Crystal & Symmetry & Method & Result & experiment \\
\hline
Sr2Pd6GeBi & C2/m & r²SCAN & ΔH$_f$ -0.57 eV atom⁻¹ & - \\
Co$_2$CaP$_2$ & I4/mmm, tetragonal & r²SCAN & magnetic moment on the cobalt atom 0.73 μ_B & ordered moment = 0.32 μB (collapsed tetragonal, powder, for Co, neutron diffraction) \\
HfNi3Ga2 & P63/mmc & r²SCAN & Hf 5d partial density of states at the Fermi level per eV per Hf atom 0.82; Ni 3d partial density of states at the Fermi level per eV per Ni atom 0.68; Ga 4s partial density of states at the Fermi level per eV per Ga atom 0.045; Ga 4p partial density of states at the Fermi level per eV per Ga atom 0.34 & - \\
GaHfRu$_2$ & P4/mmm, tetragonal & r²SCAN & Hf quadrupolar coupling magnitude 344 MHz; position of the highest-frequency peak in the hafnium NQR spectrum 73.7 MHz; principal component of the electric field gradient at the gallium site -3.25 ×10²¹ V/m²; Ga quadrupolar asymmetry parameter η$_Q$ 0.00; Ga quadrupolar coupling magnitude 13.4 MHz; position of the highest-frequency peak in the gallium NQR spectrum 6.71 MHz & - \\
lithium orthotantalate & Pmn2$_1$, orthorhombic & r²SCAN & bulk-to-shear modulus ratio 2.06; longitudinal wave velocity 4.61 km/s; v$_t$ 2.50 km/s; average elastic wave velocity v$_m$ 2.79 km/s; Debye temperature T$_D$ 372 K; minimum phonon thermal conductivity 1.1 W/m-K & - \\
VInF$_4$ & C2/c, monoclinic & r2SCAN+U & electron DOS effective mass 18 mₑ; conduction-band effective DOS at 300 K 2e+21 cm⁻³; gap to the next-higher conduction band in the same spin channel 1.15 eV; effective mass of holes 1.2 mₑ; DOS effective mass m*$_{DOS}$ (holes) 2.1 mₑ; VB effective density of states at 300 K 7.5e+19 cm⁻³ & - \\
SnMg$_6$O$_8$ & Fm$\bar{3}$m, cubic & r2SCAN shifted to the HSE06 gap & direct absorption onset at α = 10 μm⁻¹ 6.32 eV; direct-transition absorption coefficient α(589 nm) 0.00 per μm; ideal PCE at 0.5 μm absorber thickness (direct transitions only) 0.0 % & - \\
LiCoCO$_7$P & P2$_1$, monoclinic & r2SCAN+U & hole effective mass along the b axis 2.1 mₑ; m*$_h$,a 14 mₑ & - \\